Crystal	Symmetry	System	expt.	Functional	Bulk modulus B [GPa]
Pt7Rh	P4/mmm	-	-	GFN1-xTB (tight binding)	176
L12 Pd3Fe	-	-	bulk modulus 188 GPa (atomically ordered cubic (Cu3Au type), single crystal, high-pressure single-crystal neutron diffraction)	EAM (force field)	197
ScOH	Fddd	on the lattice of InOH	-	MACE-MPA-0 (machine-learned potential)	60
MoNbN2	P-6m2	-	-	MACE-MPA-0 (machine-learned potential)	331
ZrSSe	P3m1	-	-	PBE+D3(BJ)	38
Cs2SnBr6	Fm-3m	at the lattice parameters of Cs2SnI6	-	PBEsol	2
Mg4ZrSnO8	F-43m	-	-	MACE-MPA-0 (machine-learned potential)	136
TaNbTe8	P422	-	-	PBE	33
Sn	Cmmm	-	Sn (β (white tin), I41/amd): bulk modulus 54.18 GPa	PBEsol	54
CuIn4	Ccce	-	-	MACE-MPA-0 (machine-learned potential)	42
Ta3Mo3Co7	R3m	-	-	MACE-MPA-0 (machine-learned potential)	224
B2 HfRu	Pm-3m	-	-	MACE-MPA-0 (machine-learned potential)	196